AM05 predicts that Mo4Ru3Al (space group P4/mmm) has a computed bandgap of 0.00 eV. HISS predicts that ordered Zr0.25Ti0.75Cu (space group P4mm) (on the lattice of ZrTi3Au4) has a computed bandgap of 0.00 eV. revTPSS gives CuPS (space group Pmn21) a density of states N(E) averaged over approximately EF ± 0.2 eV of 0.349 states/eV per atom. PET-OMAD-S (machine-learned potential) predicts that Sr4SbPBr2 (space group I-4m2) has an aggregate shear-wave velocity VS of 2.029 km s⁻¹ and a Debye temperature from elastic wave velocities of 209.3 K. r2SCAN predicts that A15 Ti3Au has an electrical resistivity at 300 K of 43.2 μΩ-cm. TM predicts that FeCo2Zn (space group Fm-3m) has a magnetization M of 1.22 μB/atom. WC gives LiTiPdGa (space group F-43m) a directional harmonic mean hole mass ⟨1/mh*⟩⁻¹ of 1.034 m0. HSE06 gives ZrVSi (space group P4/nmm) a computed bandgap of 0.00 eV. PBEsol gives GeSe2 (space group Pbcn) a density of states N(E) averaged over approximately EF ± 0.4 eV of 0.166 states/eV per atom and an ω_max(Γ) of the simulation cell of 234.0 cm-1. LDA gives Sc3Te2S2 (space group C2/m) (remark: doubtful: it includes the strain energy of another functional's geometry) an E_f of -1.71 eV atom⁻¹. PBEsol predicts that Mg4STe2Se (space group Pm) has a bulk modulus of 42 GPa. PBEsol gives alpha-YSF (space group P4/nmm) (remark: without LO-TO splitting) a highest phonon wavenumber at q = 0 (without LO–TO splitting) of 358 cm-1. HISS gives PbCdSSe (space group P63mc) (on the lattice of HgCdSSe) a computed bandgap of 1.49 eV. HISS gives LaAgO (space group P4/nmm) an average volume per atom of 21.8 Å³ per atom. r²SCAN+D3(BJ) gives PNO2Br6 (space group C2/m) an E_f of -0.24 eV atom⁻¹. v2-sregTM predicts that PtPdIn (space group C2/m) (+1.8% shear strain between [010] and [001]) has a density of states N(E) averaged over approximately EF ± 0.2 eV of 0.323 states/eV per atom. PBEsol+DMFT gives HgNi (space group Pm-3m) (on the lattice of AuNi) a computed bandgap of 0.00 eV. HISS predicts that FeRhCoSi (space group F-43m) (remark: without LO-TO splitting) has a highest phonon wavenumber at q = 0 (without LO–TO splitting) of 296 cm-1. r²SCAN+SOC gives In4PAsSb2 (space group Amm2) an average volume per atom of 31.0 Å³ per atom. r2SCAN predicts that Y2Co4SiGeAs2 (space group Amm2) has a Ge–neighbour distance averaged over the 5 closest atoms of 2.370 Å. r2SCAN predicts that BaCuSi (space group P-6m2) has an electrical resistivity at 300 K of 31.4 μΩ-cm. r2SCAN gives MnRuCoAl (space group F-43m) an elastic constant C12 of 173.1 GPa, an elastic constant C44 of 154.5 GPa, a maximum local spin moment of 2.968 μB, a νH of 0.301, a longitudinal wave speed cL in a polycrystal of 6.316 km s⁻¹ and an aggregate shear-wave velocity VS of 3.370 km s⁻¹. r2SCAN predicts that ScInCdSe3 (space group Cmcm) has an E_f of -1.08 eV atom⁻¹. PET-OMAD-S (machine-learned potential) predicts that Al3Ga2Sb2As3 (space group Cm) (+1% biaxial strain in the (001) plane) has a strain energy of 1.653 meV per atom and a mean in-plane stress σ∥ (positive = tensile) of 1.029 GPa. SevenNet-l3i5 (machine-learned potential) gives RbCO3 (space group R-3c) an average volume per atom of 21.4 Å³ per atom. In experiments on RbCO3 (P21/c), the volume is 15.37 Å³/atom (diffraction). DD-r²SCANH predicts that Ag2PtF6 (space group R-3) (+0.75% shear strain between [1-100] and [0001]) has a computed bandgap of 6.21 eV. PBEsol gives HfAl2 (space group P6/mmm) a bulk modulus of 117 GPa. r2SCAN gives SrNi2Si (space group R-3m) an E_f of -0.50 eV atom⁻¹. SevenNet-0 (machine-learned potential) gives Ba2ZnTe2F2 (space group P-4m2) (remark: without LO-TO splitting) a highest phonon wavenumber at q = 0 (without LO–TO splitting) of 240 cm-1. optPBE-vdW predicts that CaIr3B (space group Pm-3m) has an average volume per atom of 15.1 Å³ per atom. HSE06 predicts that PdPt3S4 (space group Fmmm) (remark: doubtful: it includes the strain energy of another functional's geometry) has a mixing energy relative to PtS and PdS in the P42/mmc structure of -0.071 meV per atom. optB88-vdW predicts that IrCu3Al2 (space group Cmmm) has a softest optical mode frequency at q = 0 (negative if unstable) of 115.8 cm-1.